Calculated properties

compound & symmetry & system & functional & result & observed \\
\hline
CuVO$_2$ & R$\bar{3}$m & temperature: 300 & Boltzmann equation in PET-OMat, on a structure that the potential relaxed and DFT didn't & off-diagonal share of the lattice thermal conductivity at 300 K in an MLIP-based BTE calculation 1.16 %; four-phonon scattering rate normalized to the total rate for heat-carrying phonons at 300 K (BTE with MLP force constants) 17.4 %; phonon mean free path at which the normalized cumulative κ$_L$ reaches 0.5 (BTE with an MLFF, T = 300 K) 18.4 nm; BTE-calculated a-axis lattice thermal conductivity κ$_L$ at T = 300 K using a machine learning potential (MLP) 13.55 W/m·K; bb component of the lattice thermal conductivity tensor at 300 K (BTE with MLIP force constants) 13.55 W/m·K; lattice thermal conductivity along the c axis at 300 K (BTE, MLIP) 23.08 W/m·K & - \\
Hf$_2$B$_2$C & R$\bar{3}$m & - & r²SCAN & room-temperature resistivity 7 μΩ-cm & - \\
Mn$_2$Ni$_8$Ga$_3$Al$_2$Si & R$\bar{3}$m & - & r²SCAN & bulk modulus K 179 GPa & - \\
orthorhombic gadolinium aluminate & - & - & HSE06 & calculated smallest valence-to-conduction band separation at the same k-point 6.83 eV & optical gap 7.08 eV (host exciton energy) \\
Hg4ZnBr10 & R-3m & - & r²SCAN+rVV10 & formation enthalpy -0.6 eV/atom & - \\
Mg$_5$ZnSn$_6$Sb$_{12}$ & P1 & - & r²SCAN & formation enthalpy -0.2 eV/atom & - \\
ZnBeTe$_2$ & P3m1 & - & r²SCAN & mass density 5.34 g cm⁻³; energy above the convex hull of competing phases 29 meV per atom; cohesive energy per atom 2.94 eV/atom & - \\
Sr4Bi3 & I-43d & (100) surface & r²SCAN+rVV10 & surface energy γ 0.7 J/m^2 & - \\
BaLaNb$_2$O$_3$N$_3$ & P1 & - & MPB, on r²SCAN with the gap of HSE06 & minimum waveguide pitch (two guides, λ = 633 nm) 586 nm & - \\
Sr$_3$MoO$_6$ & P2$_1$/c & - & r²SCAN & bulk modulus K 103 GPa & - \\
SnSe (tin selenide) & R$\bar{3}$m & - & HSE06+D3 & calculated energy gap 0.0 eV & SnSe (orthorhombic Pnma layered): band gap 0.83 eV (295 K, near-infrared absorption spectroscopy) \\
LaOI (lanthanum oxyiodide) & P4/nmm & - & HSE06 & calculated energy gap 4.6 eV & optical gap 4.82 eV (powder, diffuse reflectance edge) \\
Al2B3 & R-3m & - & r²SCAN & formation enthalpy 0.0 eV/atom & - \\
antiperovskite Sc3AlC & Pm-3m & - & r²SCAN & total magnetic moment per atom 0.0 μB per atom & - \\
Cu$_3$Au$_3$Sn$_4$Si$_6$P$_{12}$ & R3m & - & HSE06 & calculated smallest valence-to-conduction band separation at the same k-point 0.42 eV; mass density 5.62 g cm⁻³; energy above the convex hull of competing phases 42 meV per atom & - \\
Au$_5$Sb$_7$ & P$\bar{3}$m1 & - & r²SCAN & average volume per atom 25 Å³/atom & - \\